Computed values

According to r2SCAN+SOC, AuY₃Zn₂ [P3̄m1] has a ΔHf of -0.60 eV/atom.

According to DFT (LDA), chalcopyrite ZnSnP2 [I-42d] (+1.6% uniaxial strain along [001]) (remark: without LO-TO splitting) has an ω_max(Γ) of 358 cm^-1.

According to PET-MAD-S 1.6 (machine-learned potential), Cd₂InNaS₄ [I4̄2m] has a bulk modulus B of 49 GPa.

According to DFT-PBEsol, příbramite (CuSbSe₂) [Pnma] (remark: without LO-TO splitting) has an ω_max(Γ) of 222 cm^-1. In the lab, CuSbSe2 (Pnma) shows a highest zone-centre phonon of 223.1 cm⁻¹ (film, far-infrared FTIR).

At the DFT-r2SCAN level, Cl₂Hg₃Te₂ [I2₁3] (remark: without LO-TO splitting) shows an ω_max(Γ) of 184 cm^-1.

At the r2SCAN+D3(BJ)-ATM level, CdO₂Sr [Pnma] (remark: doubtful) shows a ⟨ε∞⟩ of 4.484 and a n∞ (orientational average) of 2.118.

According to r2SCAN+rVV10, layered CoLiO₂ [R3̄m] (under uniaxial strain of +3.6% in the [11̄00] direction) has an average volume per atom of 8.0 Å³/atom. Measurements on unstrained CoLiO2 (R-3m) find a volume of 8.04 Å³/atom (298 K, diffraction).

At the r2SCAN+SOC level, AuPd₂Zr [I4/mmm] shows a ΔHf of -0.77 eV/atom.

According to DFT-HSE06, ZnSc2GeN4 [I-4] (remark: without LO-TO splitting) has an ω_max(Γ) of 715 cm^-1.

According to DFT-HSE06, Ag₂BeS₄Ti [I4̄2m] ([100] axis strained by -3%, remaining dimensions unchanged) has an average nearest-neighbor distance of 2.236 Å, a minimum first-shell coordination distance d_min of Ti of 2.268 Å and a maximum distance from Ti to its first-shell neighbors of 2.268 Å.

According to DFT-r2SCAN, Li2B2STe2Se [C2] has a computed Eg^dir of 1.931 eV.

At the SCAN level, Cu2TlAlSe4 [I-42m] shows an average volume per atom of 23.3 Å³/atom.